Calculated properties

crystal & symmetry & experiment & method & remark & atomic volume [A^3/atom] \\
\hline
SrV$_{2}$Al$_{9}$ & P6/mmm & - & DFT (PBEsol) & - & 17.1 \\
WCo$_{7}$ & Fm$\bar{3}$m & - & hybrid DFT (HSE06) & doubtful & 12.3 \\
downeyite (selenium(IV) oxide) & - & volume = 14.58 Å³/atom (139 K, diffraction) & r2SCAN+D3(BJ) & - & 14.5 \\
LaCuV$_{2}$O$_{7}$Cl & P4/mmm & - & SevenNet-l3i5 (machine-learned potential) & - & 13.4 \\